TaNi6Cu in P-6m2, No. 187 by HISS -> N(E) within ~0.2 eV of E_F 0.257 states/eV per atom
ordered Sn0.125Si0.375Ge0.5 in P3m1, No. 156 by PBEsol (remark: without LO-TO splitting) -> ω_max(Γ) 447 cm-1
Cu2ZnSnS4 in I-42m, +2.25% uniaxial strain along [100] by r²SCANh -> calculated lowest direct bandgap 1.010 eV, energy relative to the unstrained structure 1.672 meV per atom, longitudinal stress in uniaxial tension (+) or compression (−) 1.231 GPa
Zr6CdAg in Pm-3, No. 200 by MS1 -> N(E) within ~0.2 eV of E_F 1.094 states/eV per atom
ZrCuGa in P-6m2, No. 187 by HSE06 -> C33 204.0 GPa, C44 101.0 GPa, Poisson's ratio (Hill) 0.225, longitudinal sound velocity v_l (polycrystalline) 5.676 km s⁻¹, isotropic aggregate V_S 3.383 km s⁻¹, θ_D from the mean sound velocity 436.6 K
Ba2Pt2Zn in R-3m, No. 166 by PBEsol (remark: without LO-TO splitting) -> ω_max(Γ) 195 cm-1
BaSrBi2S5 in Cm, No. 8 by WC (remark: doubtful: it includes the strain energy of another functional's geometry) -> mixing energy relative to Ba2Bi2S5 and Sr2Bi2S5 in the C2/m structure 3.442 meV per atom
ordered Cd0.5Zn0.5PbAs2 in I-4, No. 82, constrained to the CdZnPb2Sb4 lattice by HSE06 -> calculated electronic band gap 0.00 eV
NbRuB in P-62m by HISS -> calculated electronic band gap 0.00 eV [experimental value: NbRuB (Pmma): band gap 0 eV (a metal, no gap)]
CaZnGa2Si in Imm2 by r2SCAN -> calculated electronic band gap 0.00 eV
Cs2ZnCl4 in I4/mmm by HLE16 -> calculated lowest direct bandgap 4.639 eV
Tl2SCl6 in Immm, No. 71 by r2SCAN -> ρ_calc 4.612 g cm⁻³, average nearest-neighbor distance ⟨d_NN⟩ 2.583 Å, a 6.928 Å, unit-cell parameter b 6.930 Å, cell parameter along the c axis 9.803 Å, mean Tl-site bond distance (CN = 12) 3.467 Å
Ti2Ru6B in Fm-3m by rVV10 -> cell volume per atom 13.9 Å^3/atom
PbSi3CGe3 in Pmm2, No. 25, +1.2% isotropic strain within the (100) plane by PBEsol -> calculated electronic band gap 0.00 eV
BaCdGaGe2 in I-4m2, No. 119 by HSE06 (remark: doubtful: it includes the strain energy of another functional's geometry) -> ΔE_f -0.34 eV atom⁻¹
ordered In0.2Al0.8N in R-3m, No. 166, -1.6% isotropic strain within the (0001) plane by PBEsol -> lowest Γ-point phonon frequency excluding acoustic modes (imaginary reported as negative) 119.9 cm-1, directionally averaged lattice thermal conductivity κ_L at room temperature 23.14 W/m·K, basal-plane (⊥ c) lattice thermal conductivity at room temperature 27.79 W/m·K, lattice contribution to the c-axis thermal conductivity at room temperature 13.86 W/m·K, directionally averaged lattice thermal conductivity at room temperature without isotope scattering 23.17 W/m·K